Simulation summary

| crystal | space group | system | method | remark | formation enthalpy [eV/atom] | observed |
|---|---|---|---|---|---|---|
| In3Sn | Cm | - | PET-OMat-S (machine-learned potential) | - | 0.1 | - |
| Ba3W2O9 | R-3c | - | WC | doubtful: it includes the strain energy of another functional's geometry | -2.7 | - |
| TiHfO4 | No. 18 | - | MACE-MPA-0+D3(BJ) (machine-learned potential) | - | -3.5 | TiHfO4 (orthorhombic alpha-PbO2 type, disordered, Pbcn): formation enthalpy = -2034 kJ/mol (powder, 298 K, oxide-melt solution calorimetry with tabulated oxide enthalpies) |
| ReMoS4 | No. 12 | - | PET-OMat-S (machine-learned potential) | doubtful: it includes the strain energy of another functional's geometry | -0.6 | - |
| Al2TeSe | No. 160 | two-dimensional structure, 1 layer thick | r2SCAN+rVV10 | doubtful: it includes the strain energy of another functional's geometry | -0.5 | - |
| Mo2WReP4I4 | No. 6 | - | optB86b-vdW | - | -0.1 | - |
| WGe2 | No. 139 | - | r2SCAN+rVV10 | doubtful: it includes the strain energy of another functional's geometry | 0.1 | - |
| ceria (CeO2) | Fm-3m | - | WC | doubtful: it includes the strain energy of another functional's geometry | -3.5 | formation enthalpy = -1088.7 kJ/mol, or -3.7612 eV/atom (cerianite, 298.15 K) |